Computed values

vdW-DF3-opt2 gives a Sb_Si center in cubic Se8SiTa4 in F-43m, no. 216 (1-in-4 replacement) (remark: doubtful: it includes the strain energy of another functional's geometry) a ΔE_sub of 0.18 eV.
DFT-PBEsol gives a V_Ti^{×} center (site 1 of 3) in monoclinic Pt4Si4Ti3Zr in Pm, no. 6 (24-atom host supercell) a density of states within about 0.4 eV of the Fermi energy of 0.536 states/eV per atom.
PBEsol+U gives orthorhombic AgBaLuS3 in Cmcm, no. 63 a computed energy band gap of 1.45 eV.
HSEsol gives a neutral Lu-on-Ba antisite in Ba2LuIrO6 in Fm-3m (30-atom cell) a total magnetic moment per cell of 5 μ_B and a maximum local spin moment of 0.983 μ_B.
DFT-PBEsol predicts that a Cl_Se center (site 3 of 3) in trigonal Li2SSe3Ta2 in P3m1, no. 156 (1-in-12 replacement) has a ΔE_sub of 1.23 eV.
DFT (LDA) predicts that a tetragonal MoNbTaW(110) slab in P4mm, no. 99 (6.8 Å thick layer) has a density of states within about 0.2 eV of the Fermi energy of 1.087 states/eV per atom.
DFT-PBEsol gives cubic iron in Fm-3m, no. 225 (remark: doubtful) a net magnetization of 0.06 Bohr magnetons per atom. In the lab, Fe (bcc, Im-3m) shows a saturation moment per atom of 2.2 μB.
DFT-r2SCAN predicts that monoclinic BrClSr in Pm, no. 6 has a lattice parameter a of 5.661 Å, a cell parameter along the b axis of 4.701 Å and a length of lattice vector c of 7.595 Å.
DFT-PBEsol gives rhombohedral FeNi3Pt3 in R3m, no. 160 a net magnetization of 0.78 Bohr magnetons per atom.
RS-DDH gives a V_In^{×} center (site 4 of 4) in monoclinic Al4As5In4P3 in Cm, no. 8 (32-atom host supercell) (remark: doubtful: the moment doesn't fit the electron count, so bands are partly filled on this k-mesh) a computed max. energy gap near EF of 0.827 eV, a computed E_gap (HOMO-LUMO) of 0.000 eV, a total magnetic moment per cell of 1.5 μ_B and a maximum local spin moment of 0.390 μ_B.
DFT-PBEsol predicts that an orthorhombic CdMg2S2Se(100) slab in Cmc21, no. 36 (12.3 Å thick layer) has an E_vac − E_CBM of 3.70 eV.
DFT (LDA) predicts that a V_Ta^{×} center in tetragonal Ba3O7Ta2 in I4/mmm, no. 139 (24-atom host supercell) has a density of states within about 0.4 eV of the Fermi energy of 0.364 states/eV per atom.
WC gives a rhombohedral InSbTe2(11-20) slab in R3m, no. 160 (8.6 Å thick layer) a computed energy band gap of 0.49 eV.
DFT-HSE06 gives the (001) surface of Au2Ag8In in C2/m (18.7 Å film) (remark: doubtful: it includes the strain energy of another functional's geometry) a surface energy of 1.01 J/m².
DFT-PBEsol gives a Tl_In center in tetragonal GaInSn2 in P4/mmm, no. 123 (1-in-8 replacement) (remark: doubtful: the cells may differ in a second way, such as a distortion that only some of them made, so their differences needn't come from the stated change) a ΔE_sub of 0.50 eV.
DFT-HSE06 predicts that orthorhombic SSe5Zn6 in Pmm2, no. 25 has a computed max. energy gap near EF of 2.402 eV and a computed E_gap (HOMO-LUMO) of 2.402 eV.
r²SCAN+SOC gives a tetragonal RhSn2(101) slab in I4/mcm, no. 140 (6.4 Å thick layer) a surface energy of 0.85 J/m².
DFT-HSE06 gives rhombohedral Bi2CsK2LiRb2 in R-3m, no. 166 a computed energy band gap of 0.66 eV.
HSEsol gives a monoclinic CaMg3Zn(001) slab in P21/m, no. 11 (7.8 Å thick layer) an E_vac − EF of 3.15 eV.
HSE12s predicts that tetragonal B2CCaPt2 in I4/mmm, no. 139 has a density of states within about 0.4 eV of the Fermi energy of 0.135 states/eV per atom.
DFT-PBEsol gives a Ta_Pu center in trigonal GaNiPu in P31m, no. 157 (1-in-9 replacement) (remark: not the ground state) a lattice parameter a of 6.612 Å, a length of lattice vector c of 3.926 Å, an average of the 15 shortest interatomic distances from the doping site of 3.011 Å and a ΔV/V (per-atom volumes) of -2.017 %.
DFT-r2SCAN predicts that a trigonal AgCl6K2V(10-10) slab in P-3m1, no. 164 (17.8 Å thick layer) has a computed energy band gap of 0.78 eV.
PET-OMat-S (machine-learned potential) predicts that rhombohedral AlCu4Ni2 in R3m, no. 160 has an isotropic shear modulus μ (Hill approximation) of 56.17 GPa, a VRH Young's modulus of 149.5 GPa, a single-crystal elastic constant C11 of 232.5 GPa, a single-crystal elastic constant C12 of 104.4 GPa, a single-crystal elastic constant C13 of 94.28 GPa and a single-crystal elastic constant C33 of 272.8 GPa.
DFT-r2SCAN gives a Fe_Cu center in cubic CaCu6O8 in Fm-3m, no. 225 (1-in-24 replacement) (remark: doubtful: the cells may be in different spin or electronic states, so their differences needn't come from the stated change) a density of states within about 0.4 eV of the Fermi energy of 0.264 states/eV per atom.
BEEF-vdW gives an I_S center (site 1 of 6) in trigonal S3SeVW in P3m1, no. 156 (1-in-18 replacement) a density of states within about 0.4 eV of the Fermi energy of 0.336 states/eV per atom, a spin polarization P close to the Fermi level of -30.90 %, a total magnetic moment per cell of 4.699 μ_B and a maximum local spin moment of 0.769 μ_B.
DFT-r2SCAN gives cubic Bi2Ni in Pa-3, no. 205 a lattice parameter a of 6.537 Å, a theoretical density of 11.33 g/cm³, an average distance from each atom to its closest neighbor of 2.692 Å and a minimum nearest-neighbour distance of 2.692 Å.
DFT-PBEsol gives monoclinic Ga4Nb3O16Ta in C2, no. 5 an electron effective mass m* of 1.06 m_0.
DFT-r2SCAN gives an orthorhombic AgCsSe4(001) slab in P212121, no. 19 (13.9 Å thick layer) an E_vac − E_CBM of 2.64 eV.
DFT-HSE06 predicts that an O_i^{×} center in trigonal HgSb2 in P-3m1, no. 164 (Sb-rich limit, 27-atom supercell) (remark: doubtful: it includes the strain energy of another functional's geometry) has a formation energy E_f of -0.68 eV.
DFT-HSE06 gives the (001) surface of PuSb in Fm-3m (6.2 Å film) an E_vac − EF of 4.37 eV.
DFT-r2SCAN gives a P_O center (site 7 of 8) in triclinic Ca2O8Ru3 in P1, no. 1 (1-in-16 replacement) a total magnetic moment per cell of 7 μ_B and a maximum local spin moment of 1.302 μ_B.
TASK predicts that Ga substituting for Si in SiO2 in R-3 (16.7% Ga) has a computed max. energy gap near EF of 6.787 eV and a computed E_gap (HOMO-LUMO) of 0.815 eV. In the lab, undoped SiO2 (amorphous, fused silica) shows a band gap of 8.9 eV.